DFT results

When L10 PtFe [P4/mmm, #123] is calculated with DFT-PBEsol, the density of states N(E) averaged over approximately EF ± 0.2 eV is 0.646 states/eV per atom, the mean Fermi velocity ⟨vF⟩ is 5.147 10⁵ m/s, the spin polarization ratio near the Fermi energy is -34.87 %, the Voigt–Reuss–Hill shear modulus is 110.3 GPa, the Hill-averaged Young's modulus is 286.0 GPa and the elastic stiffness constant C11 is 445.6 GPa.
We ran LDA (VWN) on YZn5 [P6/mmm] and found that its density of states N(E) averaged over approximately EF ± 0.2 eV is 0.320 states/eV per atom.
We ran LAK on Ir2MoB4 [Immm, #71] and found that its density of states N(E) averaged over approximately EF ± 0.2 eV is 0.242 states/eV per atom.
We ran DFT-PBEsol on AlInTe2 [R-3m, #166] and found that its density of states N(E) averaged over approximately EF ± 0.2 eV is 0.242 states/eV per atom and its mean Fermi velocity ⟨vF⟩ is 6.990 10⁵ m/s.
We ran TPSS on Sn2In2Ag [Fmm2, #42] and found that its density of states N(E) averaged over approximately EF ± 0.2 eV is 0.468 states/eV per atom.
We ran DFT-PBE on TiSi [Fm-3m, #225] and found that its density of states N(E) averaged over approximately EF ± 0.2 eV is 0.302 states/eV per atom, its mean Fermi velocity ⟨vF⟩ is 3.419 10⁵ m/s, its directionally averaged bare plasma frequency is 2.300 eV and its orientation-averaged ρλ product is 35.88 10⁻¹⁶ Ω m².
We ran LDA (VWN) on PdCoGe2 [P21, #4] ((001) plane strained biaxially by -3%) and found that its density of states N(E) averaged over approximately EF ± 0.2 eV is 0.517 states/eV per atom.
We ran rSCAN on Sn2MoS2Se4 [P-3m1, #164] (at p = 1.5 GPa) and found that its density of states N(E) averaged over approximately EF ± 0.2 eV is 0.193 states/eV per atom.
We ran DFT (LDA) on GaCr3B4 [Pmmm, #47] and found that its density of states N(E) averaged over approximately EF ± 0.2 eV is 0.554 states/eV per atom.
We ran DFT (r2SCAN) on Be [P63/mmc] and found that its density of states N(E) averaged over approximately EF ± 0.2 eV is 0.064 states/eV per atom, its Voigt–Reuss–Hill shear modulus is 164.2 GPa, its Hill-averaged Young's modulus is 342.2 GPa, its elastic stiffness constant C11 is 318.3 GPa, its elastic stiffness constant C12 is 30.97 GPa and its elastic stiffness constant C13 is 6.99 GPa. When it is measured, the shear modulus is 151 GPa (polycrystal, 298 K), the Young's modulus is 290 GPa (hcp, 298 K), the C11 is 292.3 GPa (hcp, single crystal, 298 K), the C12 is 25.9 GPa (hcp, single crystal, 298 K) and the C13 is 14 GPa (single crystal, 300 K).
When Ti2S3Te [P3m1, #156] ((0001) plane strained biaxially by +1%) is calculated with DFT (LDA), the density of states N(E) averaged over approximately EF ± 0.2 eV is 0.660 states/eV per atom.
We ran DFT (LDA) on Fe2SSe [P-6m2, #187] (at p = 2 GPa) and found that its density of states N(E) averaged over approximately EF ± 0.2 eV is 0.918 states/eV per atom and its mean Fermi velocity ⟨vF⟩ is 2.749 10⁵ m/s.
When RhPt [P4/mmm] (-0.8% biaxial strain in the (110) plane) is calculated with optB88-vdW, the density of states N(E) averaged over approximately EF ± 0.2 eV is 1.853 states/eV per atom, the E_strain is 1.442 meV per atom and the average in-plane stress (tensile positive) is -2.563 GPa.
When δ′-Ti2N [I41/amd, #141] ((001) plane strained biaxially by -2.4%) is calculated with WC, the density of states N(E) averaged over approximately EF ± 0.2 eV is 0.378 states/eV per atom.
We ran vdW-DF-cx on MoTaAs2Cl2 [Cm, #8] and found that its density of states N(E) averaged over approximately EF ± 0.2 eV is 0.486 states/eV per atom.
When Cd2Li2NAs [R3m, #160] (at p = 15 GPa) is calculated with DFT-PBEsol, the density of states N(E) averaged over approximately EF ± 0.2 eV is 0.084 states/eV per atom.
We ran DFT (r2SCAN) on Mn2Co3Fe3 [Pmmm, #47] (in the unit cell of Fe3Co3Pt2) and found that its density of states N(E) averaged over approximately EF ± 0.2 eV is 0.735 states/eV per atom, its spin polarization ratio near the Fermi energy is -59.46 % and its max. atomic spin moment ms is 3.514 μB.
We ran r²SCAN+D3(BJ) on MoNbSe4 [Cm, #8] (+1.5% [100] uniaxial strain) and found that its density of states N(E) averaged over approximately EF ± 0.2 eV is 0.537 states/eV per atom, its E_strain is 0.496 meV per atom and its σ (uniaxial, tension positive) is 0.662 GPa.
We ran SCAN on SnInAg5Sb [Pmm2, #25] ((001) plane strained biaxially by -1.5%) and found that its density of states N(E) averaged over approximately EF ± 0.2 eV is 0.297 states/eV per atom.
When rock-salt CdTe [Fm-3m] is calculated with DFT-PBE, the density of states N(E) averaged over approximately EF ± 0.2 eV is 0.435 states/eV per atom and the mean Fermi velocity ⟨vF⟩ is 5.772 10⁵ m/s.
When TiN is calculated with DFT-PBEsol, the density of states N(E) averaged over approximately EF ± 0.2 eV is 0.400 states/eV per atom, the mean Fermi velocity ⟨vF⟩ is 7.373 10⁵ m/s, the Voigt–Reuss–Hill shear modulus is 200.7 GPa, the Hill-averaged Young's modulus is 492.3 GPa, the elastic stiffness constant C11 is 638.4 GPa and the elastic stiffness constant C12 is 130.9 GPa. As measured, it has a shear modulus of 192 GPa (cubic), a Young's modulus of 450 GPa (298 K), a C11 of 625 GPa (cubic) and a C12 of 165 GPa (cubic).
We ran DFT-PBEsol on PbGaAu4 [R3, #146] (at p = 6 GPa) and found that its density of states N(E) averaged over approximately EF ± 0.2 eV is 0.325 states/eV per atom.
We ran DFT-PBEsol on AlCoPtRu2 [I4mm, #107] and found that its density of states N(E) averaged over approximately EF ± 0.2 eV is 1.231 states/eV per atom and its spin polarization ratio near the Fermi energy is -0.19 %.
We ran DFT (r2SCAN) on MoWGe2Si2 [Amm2, #38] (remark: doubtful) and found that its density of states N(E) averaged over approximately EF ± 0.2 eV is 0.103 states/eV per atom.
We ran DFT (LDA) on Cu and found that its density of states N(E) averaged over approximately EF ± 0.2 eV is 0.288 states/eV per atom and its mean Fermi velocity ⟨vF⟩ is 11.10 10⁵ m/s.
We ran DFT (r2SCAN) on NbHfSr2O6 [P4/m, #83] and found that its density of states N(E) averaged over approximately EF ± 0.2 eV is 0.270 states/eV per atom.
We ran PBE+D3(BJ) on Sb [Im-3m] and found that its density of states N(E) averaged over approximately EF ± 0.2 eV is 0.598 states/eV per atom, its mean Fermi velocity ⟨vF⟩ is 14.65 10⁵ m/s, its Voigt–Reuss–Hill shear modulus is 25.44 GPa, its Hill-averaged Young's modulus is 67.61 GPa, its Hill-averaged Poisson ratio is 0.329 and its longitudinal wave velocity of the polycrystalline aggregate is 3.622 km/s. As measured, Sb (R-3m) has a Poisson's ratio of 0.251 and a longitudinal speed of sound of 3.4 km/s. As measured, Sb (rhombohedral, R-3m) has a Young's modulus of 78 GPa. As measured, Sb (trigonal, R-3m) has a shear modulus of 20 GPa.
We ran DFT-PBEsol on Cu2CaSi2 [I4/mmm, #139] (at p = 6 GPa) and found that its density of states N(E) averaged over approximately EF ± 0.2 eV is 0.295 states/eV per atom.
We ran DFT-PBE on Hf3ZrN4 [Cmmm, #65] (in the unit cell of ZrTi3N4) and found that its density of states N(E) averaged over approximately EF ± 0.2 eV is 0.260 states/eV per atom.
When Co6NbTi [P4/mmm, #123] (+2% [001] uniaxial strain) is calculated with DFT-PBEsol, the density of states N(E) averaged over approximately EF ± 0.2 eV is 1.122 states/eV per atom, the E_strain is 2.917 meV per atom and the σ (uniaxial, tension positive) is 4.436 GPa.
When alpha-Ta2C ((0001) plane strained biaxially by +2%, remaining dimensions unchanged) is calculated with LAK, the density of states N(E) averaged over approximately EF ± 0.2 eV is 0.224 states/eV per atom and the mean Fermi velocity ⟨vF⟩ is 5.286 10⁵ m/s.
When WN [P63/mmc, #194] is calculated with DFT-PBE, the density of states N(E) averaged over approximately EF ± 0.2 eV is 0.319 states/eV per atom.